First-principles data

formula	space group	system	method	remark	result	experimental value
SiC3	Cm	-	PET-OMAD-S (machine-learned potential)	-	mixing enthalpy (reference states: Si and C, both in space group C2/m) 469.1 meV per atom	-
AuAg3	Pmmn	(001) surface, 10.0 Å film	PBEsol	-	mean nearest-neighbour (NN) spacing 2.819 Å; separation of the film's two opposite outermost atomic planes 8.723 Å; shortest interatomic distance 2.778 Å	-
Tl3AsSe3	R3m	-	PBEsol	-	computed energy gap 0.29 eV	band gap = 1.3 eV
PbCl2-type BaCl2	-	substitutional Te impurity at the Cl site (12-fold site), with 12.5% tellurium	PBEsol	-	total magnetization of the cell 1 μ_B; maximum site-projected spin moment 0.347 μ_B	-
cubic ReO3	-	substitutional W impurity at the Re site, on 1 of 8 sublattice sites	r²SCAN+SOC	doubtful: it includes the strain energy of another functional's geometry	energy of substitution -2.17 eV	-
SrCuSb	P63/mmc	-	r2SCAN	-	lattice constant a 4.509 Å; lattice parameter c 8.895 Å	a = 4.527, c = 8.752 Å (powder, X-ray diffraction)
hcp Pb	P63/mmc	(0001) surface, 14.6 Å film	WC	-	specific surface energy 0.46 J m⁻²	Pb (fcc, Fm-3m): mean surface energy = 0.56 J/m²
GaP	-	-	SCAN	-	computed energy gap 1.88 eV	band gap = 2.3 eV (p-type)
Ti2CoAuGe2	Pmn21	-	MACE-MPA-0 (machine-learned potential)	-	incompressibility 160 GPa	-
ZrTiO4(001) surface	P2/c	5.2-Å-thick slab	rigid-ion Morse (force field)	doubtful	specific surface energy 1.44 J m⁻²	-
HfZr3Au6In6	Fmm2	-	PBE	-	N(E) within ~0.4 eV of EF 0.639 states/eV per atom	-
Li3Sc	Immm	-	PBEsol	-	computed energy gap 0.00 eV	-